Computed values

Crystal	Symmetry	experiment	Theory	Theoretical band-gap energy [eV]
Bi4S3Te3	#12	Bi2Te1.5S1.5 (alloy, R-3m): band gap = 0.2 eV (ARPES at 10-80 K)	PBE+D3	0.00